crystal; symmetry; theory; remark; result; measured
FeB-type titanium monoboride; -; BEEF-vdW; -; formation energy -0.84 eV per atom; formation enthalpy = -38.3 kcal/mol (298 K, high-temperature equilibrium)
SrGeO3; Pm-3m; r2SCAN; -; electronic contribution to the dielectric constant 4.27; -
Ba3NiSb2O9; P63mc; RPBE; in its own antiferromagnetic order; magnetic moment per atom 0.00 μB per atom; -
D022 tantalum trialuminide; -; vdW-DF-cx; -; "length of lattice vector a 3.840 Å; unit cell dimension c 8.521 Å"; a = 3.842, c = 8.553 Å (diffraction)